crystal  space group  case  method  average volume per atom [Å^3/atom]  experiment
HfS2  P21/c  -  r2SCAN+D3(BJ)-ATM  19.9  -
HfNbP2  #160  -  optB88-vdW  17.3  -
K2Ag2SeTe  #187  -  MACE-MPA-0 (machine-learned potential)  31.1  -
CuCrSe2  #160  external pressure of 15 GPa  MACE-MPA-0 (machine-learned potential)  16.9  CuCrSe2 (R3m) at ambient pressure: volume 18.89 Å³/atom (diffraction)
Sn3S2I2  #12  -  HSE06  35.1  -
LaAuCuGa  #160  -  r2SCAN  21.1  -
Rh2ZnAl  #225  +1% uniaxial strain parallel to [001]  r2SCAN  13.3  -
ordered Al0.25In0.75Te  #97  -  PBEsol  29.1  -
TaRuIrCu  #47  -  PBEsol  14.0  -
NaBeP  #129  -  PET-OMAD-S (machine-learned potential)  15.6  -
PbSnSeS  C2/m  -  MACE-MPA-0 (machine-learned potential)  27.6  -
GaAl2N3  #44  external pressure of 6 GPa  BEEF-vdW  10.7  -
ordered Mg0.25Zn0.75O  #65  -1.2% uniaxial strain parallel to [100]  PBEsol  9.6  -
Ti2NiB2  #127  -  PBEsol  10.2  -
LaLuSe3  #62  -  r2SCAN+D3(BJ)-ATM  27.1  -
cubic Laves phase NbCr2  -  -1.2% uniaxial strain parallel to [110]  HSE06  13.5  unstrained NbCr2 (Fd-3m): volume 14.13 Å³/atom (diffraction)
Sc2BiS  #12  -  PBEsol  21.1  -
BaSrMgAs2  #8  -  r2SCAN  30.9  -
NbPt3  #221  -  N12  15.5  NbPt3 (P21/m): volume 15.35 Å³/atom (diffraction)
ordered Sc0.25Al0.75N  #38  external pressure of 4 GPa  LAK  11.3  -
LiSi2Sb3  Imm2  -  r2SCAN+SOC  27.9  -
SrS3  #113  -  LDA  20.5  -
SiP  #12  +1.5% uniaxial strain parallel to [010]  HSE06+D3(BJ)  19.2  unstrained SiP (Cmc21): volume 20.64 Å³/atom (293 K, diffraction)
PdNiCuSi  #119  -  PBEsol  11.9  -
AlTe  #166  -  rev-vdW-DF2  31.5  -
La3CuSnSe7  #173  +1.2% isotropic strain within the (0001) plane  r2SCAN  26.9  -
Sr3OS2  #164  -  r2SCAN  23.8  -
In3BN3P  #156  -  TM  14.8  -
Sn2Si  #164  -  LDA  28.6  -
VMnAl2  #44  -  SCAN+rVV10  12.6  -
LaAg2Si2  #69  -  PBEsol  19.1  LaAg2Si2 (I4/mmm): volume 19.63 Å³/atom (diffraction)
stannite Cu2CdSnS4  -  -  PBEsol  20.7  -